First-principles data

Calculations on V2MoGe6 (C222) with vdW-DF2 yield an electronic DOS in a window of about ±0.2 eV centered on the Fermi energy of 0.611 states/eV per atom. Calculations on Ni5Cu4Ge2Sb (P3m1) with OFR2 yield an electronic DOS in a window of about ±0.4 eV centered on the Fermi energy of 0.498 states/eV per atom. Calculations on zinc-blende CdSe with GGA-PBEsol yield a cell volume per atom of 28.2 Å³ per atom. As measured, CdSe (P63mc) has a volume of 28.05 Å³/atom (diffraction). Calculations on GdMoO4 (I41/amd) with HISS yield a net spin moment of 1.33 μ_B/atom. Calculations on K2SeCl4I2 (I4/mmm) with HSE yield a theoretical direct gap Eg,dir of 2.514 eV. Calculations on Co4Ni (Immm) ((100) plane strained biaxially by +2%) with GGA-PBEsol (remark: doubtful) yield an elastic strain energy of 11.30 meV atom⁻¹. With WC, we obtain for SiC2N4 (Pn-3m) (+1% biaxial strain in the (001) plane) a theoretical band-gap energy of 4.02 eV. Calculations on C5H5BO4 (P2_1/c) ((001) plane strained biaxially by -1.2%) with r2SCAN+D3(BJ) yield an electron effective mass of 5.02 m0. Calculations on CF5NS2 (P-1) (+2% biaxial strain in the (100) plane, other dimensions held) with HSE06+D3 yield a theoretical band-gap energy of 4.77 eV. Calculations on Ba2BiTaO6 (Pmm2) with PBE0 yield a theoretical band-gap energy of 3.62 eV. Experiment gives Ba2BiTaO6 (R-3) a band gap of 3.2 eV (film, 40 nm, optical absorption). With r²SCAN, we obtain for LuAuPd4 (F-43m) a lowest zone-center optical phonon frequency (negative if imaginary) of 44.57 1/cm. Calculations on InN with GGA-PBEsol (remark: without LO-TO splitting) yield a highest Γ-point phonon frequency of 561 1/cm. Experiment gives InN (F-43m) a highest zone-centre phonon of 457 cm⁻¹ (film, Raman scattering). With optB88-vdW, we obtain for HfSi4C4Sn (Cm) (+3% biaxial strain in the (001) plane) a theoretical band-gap energy of 0.00 eV. Calculations on MoTi2Se3Te3 (P3m1) with SevenNet-l3i5 (machine-learned potential) (remark: doubtful: it includes the strain energy of another functional's geometry) yield a formation enthalpy of -0.77 eV/atom. With HSE, we obtain for Ti2AlC MAX phase (P6_3/mmc) ((10-10) plane strained biaxially by +1.5%) a cell volume per atom of 14.0 Å³ per atom. Calculations on Al6N2P3As (P3m1) with MACE-MPA-0 (machine-learned potential) yield a c44 of 36.93 GPa, a Poisson's ratio (Hill) of 0.330, a HV (empirical estimate) of 5.838 GPa, an aggregate compressional wave velocity VP of 7.337 km s⁻¹, a vt (polycrystal) of 3.698 km s⁻¹ and a Debye temperature ΘD from the average sound velocity of 475.4 K. Calculations on Y2Co3RuGe4 (P-4m2) with r²SCAN yield a theoretical band-gap energy of 0.00 eV. With HSE, we obtain for Hf3Ti3Ge2Si (P-62m) an electronic DOS in a window of about ±0.2 eV centered on the Fermi energy of 0.334 states/eV per atom. Calculations on ErAgIn (P-62m) with MACE-MPA-0 (machine-learned potential) yield a compression modulus of 65 GPa. Calculations on BaTaCoO6 (P312) (spins 120° spiral) with optB86b-vdW yield a maximum atom-resolved spin moment of 1.186 Bohr magnetons and a ΔE with respect to the parallel-spin start of 62.21 meV per Co atom. Calculations on SeO2 (Pmc21) with B1WC yield a theoretical band-gap energy of 5.06 eV. Calculations on Co2AgCu2 (R-3m) with SevenNet-0 (machine-learned potential) yield a Hill-averaged shear modulus GH of 43.55 GPa, a VRH Young's modulus of 119.0 GPa, a c11 of 237.6 GPa, a c12 of 135.2 GPa, a c13 of 83.25 GPa and a c33 of 263.6 GPa. Calculations on InAl3STe5 (Cm) (under 1.5 GPa) with r²SCAN yield a directionally averaged hole effective mass (harmonic mean) of 0.518 m0. With MGGAC, we obtain for MnSe2 (P-3m1) (up-up-down spin configuration) a maximum atom-resolved spin moment of 3.329 Bohr magnetons. Experimentally, MnSe2 (pyrite, Pa-3) has an ordered moment of 5 μB (for Mn).